InAl2P2As in Imm2
functional: PBE
hole conductivity effective mass (directional harmonic mean): 0.264 mₑ

ordered CaSe0.75Te0.25 in #8
functional: PBE
atomic volume: 38 Å^3/atom

Ba2MgCr3O9 in #42
functional: r2SCAN
largest atomic spin magnetic moment: 2.230 μB

B2 YMg
functional: PBEsol
atomic volume: 26 Å^3/atom
measured: volume = 27.37 Å³/atom (diffraction)